Calculated properties

Task: estimate the DFT (r2SCAN) result for manganese ditelluride (MnTe2) (Pnnm, no. 58).
Answer: maximum magnetic moment on an individual atom 4.35 Bohr magnetons, J_s 0.00 T, absolute spin polarisation at the Fermi level 0.00 % and energetic preference for ferromagnetism over the lowest-lying alternative ordering -105 meV per magnetic atom
Measurements on MnTe2 (cubic, Pa-3) find an ordered moment of 5 μB (for Mn, 4.2 K).

Q: What does DFT (r2SCAN) give for Fe4Ga (I4/m, no. 87)?
A: The maximum magnetic moment on an individual atom is 2.73 Bohr magnetons, the J_s is 1.99 T, the absolute spin polarisation at the Fermi level is 48 % and the energetic preference for ferromagnetism over the lowest-lying alternative ordering is 176 meV per magnetic atom.

Task: estimate the DFT (r2SCAN) result for NiPt4Ga2 (Ibam, no. 72) (remark: the magnetic order is undecided).
Answer: maximum magnetic moment on an individual atom 0.54 Bohr magnetons, J_s 0.06 T, absolute spin polarisation at the Fermi level 15 % and energetic preference for ferromagnetism over the lowest-lying alternative ordering 0.6 meV per magnetic atom

Task: estimate the r²SCAN+U result for Fe8VO3(PO4)(P2O7)3 (P1, no. 1).
Answer: maximum magnetic moment on an individual atom 3.43 Bohr magnetons, J_s 0.00 T and energetic preference for ferromagnetism over the lowest-lying alternative ordering -2 meV per magnetic atom

Q: What does r²SCAN+U give for Sr3V2Si3O12 (Ia-3d, no. 230) (remark: the magnetic order is undecided)?
A: The maximum magnetic moment on an individual atom is 1.58 Bohr magnetons, the J_s is 0.20 T and the energetic preference for ferromagnetism over the lowest-lying alternative ordering is 0.0 meV per magnetic atom.

Task: estimate the r²SCAN+rVV10 result for Zr3Ru4Bi (R-3m, no. 166).
Answer: maximum magnetic moment on an individual atom 0.42 Bohr magnetons, J_s 0.08 T, absolute spin polarisation at the Fermi level 95 % and energetic preference for ferromagnetism over the lowest-lying alternative ordering 18 meV per magnetic atom

Task: estimate the DFT (r2SCAN) result for LaMn2Ge2 (I4/mmm).
Answer: maximum magnetic moment on an individual atom 3.72 Bohr magnetons, J_s 0.00 T, absolute spin polarisation at the Fermi level 0.00 % and energetic preference for ferromagnetism over the lowest-lying alternative ordering -113 meV per magnetic atom
Experimentally, it has an ordered moment of 3.13 μB (ThCr2Si2-type tetragonal, for Mn, 28 K, powder neutron diffraction) and a saturation moment per atom of 0.62 μB (single crystal, 0 K, magnetization).

Task: estimate the DFT (r2SCAN) result for Ni3Zr8IrN8Se8 (R-3m, no. 166) (remark: the magnetic order is undecided).
Answer: maximum magnetic moment on an individual atom 1.29 Bohr magnetons, J_s 0.14 T, absolute spin polarisation at the Fermi level 76 % and energetic preference for ferromagnetism over the lowest-lying alternative ordering 0.0 meV per magnetic atom

Task: estimate the DFT (r2SCAN) result for Gd15BiO24 (R3) (remark: the magnetic order is undecided).
Answer: maximum magnetic moment on an individual atom 6.87 Bohr magnetons, J_s 0.13 T and energetic preference for ferromagnetism over the lowest-lying alternative ordering -4 meV per magnetic atom

Task: estimate the DFT (r2SCAN) result for sodium superoxide (NaO2) (Pnnm, no. 58).
Answer: maximum magnetic moment on an individual atom 0.31 Bohr magnetons, J_s 0.00 T and energetic preference for ferromagnetism over the lowest-lying alternative ordering -9 meV per magnetic atom

Task: estimate the r²SCAN+U result for trirutile Cr2WO6.
Answer: maximum magnetic moment on an individual atom 2.40 Bohr magnetons, J_s 0.00 T and energetic preference for ferromagnetism over the lowest-lying alternative ordering -10 meV per magnetic atom
Experiment gives Cr2WO6 (P42/mnm) an ordered moment of 2.1 μB (tetragonal, for Cr, neutron diffraction).

Task: estimate the r²SCAN+rVV10 result for iron(II) thiocyanate (Fe(SCN)2) (C2/m, no. 12).
Answer: maximum magnetic moment on an individual atom 3.22 Bohr magnetons, J_s 0.00 T and energetic preference for ferromagnetism over the lowest-lying alternative ordering -15 meV per magnetic atom
Experimentally, Fe(SCN)2 (C2/m) has an ordered moment of 4.95 μB (for Fe, 10 K, neutron powder diffraction).

Q: What does r²SCAN+U give for NiGa2O4 (P21/m)?
A: The maximum magnetic moment on an individual atom is 1.66 Bohr magnetons, the J_s is 0.00 T and the energetic preference for ferromagnetism over the lowest-lying alternative ordering is -73 meV per magnetic atom.

Task: estimate the DFT (r2SCAN) result for Ta4VC5 (I4/m).
Answer: maximum magnetic moment on an individual atom 1.18 Bohr magnetons, J_s 0.00 T, absolute spin polarisation at the Fermi level 0.00 % and energetic preference for ferromagnetism over the lowest-lying alternative ordering -66 meV per magnetic atom

Task: estimate the DFT (r2SCAN) result for V4Ru2Pt3 (I4/mmm, no. 139).
Answer: maximum magnetic moment on an individual atom 0.94 Bohr magnetons, J_s 0.02 T, absolute spin polarisation at the Fermi level 1 % and energetic preference for ferromagnetism over the lowest-lying alternative ordering -12 meV per magnetic atom

Q: What does r²SCAN+rVV10 give for Ta4Mo3Te14 (P-62c, no. 190)?
A: The maximum magnetic moment on an individual atom is 0.42 Bohr magnetons, the J_s is 0.00 T and the energetic preference for ferromagnetism over the lowest-lying alternative ordering is -3 meV per magnetic atom.

Q: What does DFT (r2SCAN) give for Ni7RhAs7Se8S (P1, no. 1)?
A: The maximum magnetic moment on an individual atom is 0.83 Bohr magnetons, the J_s is 0.00 T, the absolute spin polarisation at the Fermi level is 0.00 % and the energetic preference for ferromagnetism over the lowest-lying alternative ordering is -16 meV per magnetic atom.

Task: estimate the DFT (r2SCAN) result for Sr2La2Cu2CoO10 (I4/mmm, no. 139) (remark: the magnetic order is undecided).
Answer: maximum magnetic moment on an individual atom 1.54 Bohr magnetons, J_s 0.13 T, absolute spin polarisation at the Fermi level 7 % and energetic preference for ferromagnetism over the lowest-lying alternative ordering 5 meV per magnetic atom

Q: What does r²SCAN+U give for Mn4Sb2O9 (P-3c1, no. 165)?
A: The maximum magnetic moment on an individual atom is 4.22 Bohr magnetons, the J_s is 0.00 T and the energetic preference for ferromagnetism over the lowest-lying alternative ordering is -33 meV per magnetic atom.

Q: What does DFT (r2SCAN) give for Ca2MgSi2 (P4/mbm)?
A: The maximum magnetic moment on an individual atom is 0.05 Bohr magnetons, the J_s is 0.05 T and the absolute spin polarisation at the Fermi level is 27 %.

Q: What does DFT (r2SCAN) give for Fe4Pd4B (I4/mmm, no. 139)?
A: The maximum magnetic moment on an individual atom is 3.39 Bohr magnetons, the J_s is 1.26 T, the absolute spin polarisation at the Fermi level is 61 % and the energetic preference for ferromagnetism over the lowest-lying alternative ordering is 34 meV per magnetic atom.

Task: estimate the DFT (r2SCAN) result for FeNi2Zn (Pmma, no. 51).
Answer: maximum magnetic moment on an individual atom 3.14 Bohr magnetons, J_s 1.04 T, absolute spin polarisation at the Fermi level 36 % and energetic preference for ferromagnetism over the lowest-lying alternative ordering 12 meV per magnetic atom

Q: What does DFT (r2SCAN) give for NaGdO2 (R-3m)?
A: The maximum magnetic moment on an individual atom is 6.86 Bohr magnetons, the J_s is 0.00 T and the energetic preference for ferromagnetism over the lowest-lying alternative ordering is -5 meV per magnetic atom.

Task: estimate the r²SCAN+rVV10 result for Al4Cr3Te10 (R3m, no. 160) (remark: the magnetic order is undecided).
Answer: maximum magnetic moment on an individual atom 3.41 Bohr magnetons, J_s 0.24 T, absolute spin polarisation at the Fermi level 100 % and energetic preference for ferromagnetism over the lowest-lying alternative ordering 0.0 meV per magnetic atom